r²SCAN run on Li4MgO3 (lithium magnesium oxide) (C2221) finished: V/N = 9.1 A^3/atom
PBE run on Sr3OsO6 (strontium osmium oxide) (P21/c) finished: magnetization M = 0.00 Bohr magnetons per atom [experimental value: Sr3OsO6 (cubic B-site-ordered double perovskite, Fm-3m): saturation moment per atom = 0.077 μB (film, 1.9 K, SQUID-VSM magnetometry)]
HSE06 run on Na2Li2BaTe3 (P4mm) finished: computed energy band gap = 2.39 eV
r2SCAN+U run on MnO (manganese oxide) (P-6m2) finished: formation enthalpy = -1.91 eV per atom [experimental value: MnO (Fm-3m): formation enthalpy = -90.8 kcal/mol (298 K)]